- Bi2O9Se3 (P2_1/c): r2SCAN shear modulus G 21 GPa, Young's modulus E 51 GPa
- Ag4Se5Te (Pm), (100) facet: r²SCAN+rVV10 surface formation energy 0.45 J/m2
- CuCd2InS4 (I-42m): r2SCAN ΔEf -0.71 eV atom⁻¹
- Ge2Ho2Mg (P4/mbm): r2SCAN density ρ 7.60 g/cm³, energy above the lowest-energy combination of other phases -27 meV/atom, total DOS at the Fermi energy 0.25 per eV per atom
- In2Rh2Sn (P-3m1): r²SCAN+rVV10 ωp,a 5.81 eV, b-axis plasma frequency 5.81 eV, c-axis plasma frequency 4.49 eV, highest Drude plasma frequency along any direction 5.81 eV
- CHfTa (Pnma): r2SCAN density ρ 13.77 g/cm³, energy above the lowest-energy combination of other phases 74 meV/atom, cohesive energy per atom 7.99 eV atom⁻¹, total DOS at the Fermi energy 0.46 per eV per atom
- perovskite GaO3Sm: HSE06 (remark: 4f levels left out) calculated energy gap 5.75 eV
- MgTi5O11 (Pnma): HSE06 calculated energy gap 4.22 eV
- AuO6Sm3 (P-1): HSE06 V/N 14.4 Å³/atom [expt.: volume = 14.46 Å³/atom (diffraction)]
- B3CoW3 (Cmcm): isotropic Eliashberg theory in r²SCAN r2SCAN superconducting transition temperature from isotropic Eliashberg theory 0.2 K
- Ca3Ge2La (Pmc2_1), (021) facet: PBEsol surface formation energy 0.77 J/m2
- In2TiZr9 (Pmmm): linear response in PBEsol electron-phonon coupling constant 0.80
- Ca2SeTe (R3m): r²SCAN+rVV10 calculated energy gap 3.01 eV
- HfTaTc2 (Fm-3m), (110) facet: r2SCAN surface formation energy 2.84 J/m2
- B4O7Zn (Cmcm): r2SCAN lattice thermal conductivity along the a axis at 300 K from the Boltzmann transport equation with r2SCAN 20.88 W/(m·K), b-axis κl at T = 300 K obtained by solving the BTE with the r²SCAN functional 25.17 W/(m·K), lattice thermal conductivity along the c axis at 300 K (BTE, r2SCAN) 24.73 W/(m·K), cutoff MFP giving half of the total lattice thermal conductivity at 300 K by the BTE with the r2SCAN meta-GGA 134.4 nm, isotropic average of the lattice thermal conductivity tensor at 300 K without isotopic disorder (phonon Boltzmann equation, r2SCAN meta-GGA) 24.31 W/(m·K), r2SCAN BTE 4ph share of heat-carrying phonon scattering at T = 300 K 4.0 %
- BeHg2Te3 (Cmc2_1): Boltzmann equation in r²SCAN ratio of coherence conductivity κc to total lattice thermal conductivity κL at 300 K (BTE with the r2SCAN functional) 11.02 %, κL,max/κL,min at 300 K (r2SCAN, BTE) 1.30, lattice thermal conductivity along the least conductive direction at 300 K (r2SCAN) 0.638 W/(m·K), r2SCAN Boltzmann-equation mean phonon linewidth relative to frequency at 300 K 4.69 %, average lattice thermal conductivity at 300 K from the Boltzmann transport equation with r2SCAN 0.73 W/(m·K)